Within DFT-r2SCAN, Ti2Cr3Fe (R-3m, No. 166) is found to have a volume-specific absorption cross-section σ_abs/V of a small sphere in H₂O (400–700 nm) of 9.8 μm²/μm³ and a volume-specific absorption cross-section σ_abs/V of a small sphere in H₂O (700–1350 nm) of 3.0 μm²/μm³.

Within DFT-HSE06, Sr3CrO5 (I4/mcm, No. 140) is found to have a calculated E_gap of 3.3 eV.

Within DFT-r2SCAN, Sr2AgIn7 (P-4m2, No. 115) is found to have a real part of the dielectric constant at a wavelength of 633 nm of -4.7 and an imaginary part of the relative permittivity at 633 nm of 27.

barium ferroniobate (Ba2FeNbO6) (P63/mmc, No. 194) was studied in DFT-HSE06, where its calculated E_gap equals 2.8 eV.

Within GW (G₀W₀@r²SCAN), chromium phosphorus tetrasulfide (CrPS4) (C2/m, No. 12) is found to have a calculated direct band gap of 2.34 eV, a calculated band gap in the presence of spin-orbit coupling of 2.34 eV, a renormalisation factor Z at the valence-band maximum of 0.74 and a Z_CBM of 0.75. Experiment gives it an optical gap of 1.4 eV (optical absorption edge).

Within r²SCAN+U, BaSrMnO4 (I4mm, No. 107) is found to have a mh* (ab plane) of 1.2 m0 and a mh* along c of 6.6 m0.

Within r²SCAN+rVV10, K2AgYBr6 (P21/c, No. 14) is found to have an electron effective mass me* at 14° from the (001) normal of 0.80 m0, a me*[010] of 0.86 m0 and an effective electron mass at 14° to the a direction of 0.89 m0.

Within DFT-HSE06, EuMg5Bi2Sb2 (P-3m1, No. 164) is found to have a calculated direct band gap of 0.92 eV.

Within DFT-r2SCAN, Ti4Sb2P (Pbam, No. 55) is found to have a volume-specific absorption cross-section σ_abs/V of a small sphere in H₂O (400–700 nm) of 16 μm²/μm³ and a volume-specific absorption cross-section σ_abs/V of a small sphere in H₂O (700–1350 nm) of 5.8 μm²/μm³.

Within DFT-HSE06, C10H8CaO11Zn (P2/c) is found to have a calculated direct band gap of 4.06 eV and a calculated band gap in the presence of spin-orbit coupling of 4.00 eV.

Within DFT-r2SCAN, Yb4YO(BO3)3 (Cm, No. 8) is found to have a per-atom electron population of the occupied B(2p) states of 1.1, a band center ε_2p − E_VBM of occupied B states of -9.05 eV, a per-atom electron population of the occupied O(2p) states of 4.9 and a band center ε_2p − E_VBM of occupied O states of -7.24 eV.

Within r²SCAN+U, KBa2UO5 (Immm, No. 71) is found to have an electron effective mass for density of states calculations of 4.2 m0, a CB effective density of states at 300 K of 2.2e+20 per cm³, an energy distance to the next-lowest conduction band with the same spin orientation of 0.03 eV, a mdh* of 30 m0, an effective density of states in the valence band at 300 K of 4e+21 per cm³ and an energy separation to the next valence band of the same spin of 1.08 eV.

Ti5FeRh6 (Immm, No. 71) was studied in DFT-r2SCAN, where its calculated E_gap equals 0.0 eV.

Within DFT-r2SCAN, YCu2ScO2Se2 (P4mm, No. 99) (remark: elastically unstable) is found to have a C11 of 194 GPa, a C12 of 54.7 GPa, a C13 of 58.4 GPa, a C33 of 127 GPa, a C44 of -6.9 GPa and a C66 of 53.6 GPa.

LaAu2GaGe (P4/nmm, No. 129) was studied in DFT-r2SCAN, where its plasma frequency ωp equals 4.90 eV, its rms Fermi velocity ⟨v_F²⟩^(1/2) equals 7.39 ×10⁵ m/s, its ρ0λ product equals 16.3 ×10⁻¹⁶ Ω m², its smallest principal plasma frequency equals 4.31 eV, its maximum plasma frequency equals 5.17 eV and its resistivity × MFP along the best axis equals 14.5 ×10⁻¹⁶ Ω m².

Mg2PtIn (P63/mmc, No. 194) was studied in DFT-r2SCAN, where its reflectivity at 450 nm equals 48 %, its reflectivity at 550 nm equals 59 %, its reflectivity at 633 nm equals 54 % and its reflectivity at 650 nm equals 54 %.